Computed values

| crystal | space group | functional | remark | result |
|---|---|---|---|---|
| Rh3Te | I4/mmm | r2SCAN meta-GGA | the magnetic order is undecided | maximum local magnetic moment 0.61 μB; spontaneous magnetization 0.11 T; magnitude of the spin polarisation P at the Fermi energy 25 %; min(E_non-FM) − EFM -1 meV per magnetic atom |
| sodium-doped CdTe containing 8 mol% MgTe, with a dopant concentration of 10^17 cm⁻³, grown at 800 °C and anion share 0.65 | - | VASP (PBEsol with hybrid band edges) | - | log10 of the hole concentration in cm⁻³ 16.13; acceptor ionisation energy 0.0633 eV; log₁₀ solid solubility (cm⁻³) 20.26; solute supersaturation Δμ -0.599 eV |
| Ca2MgTeO6 | R-3 | a hybrid's calculation of manganese's light (HSE06 ΔSCF on r²SCAN+U's structure, scaled to measurement) | - | Mn²⁺ emission energy 1.90 eV |
| NiTi2S4(101) slab | C2/m | r²SCAN+rVV10 | - | work function Φ 4.79 eV |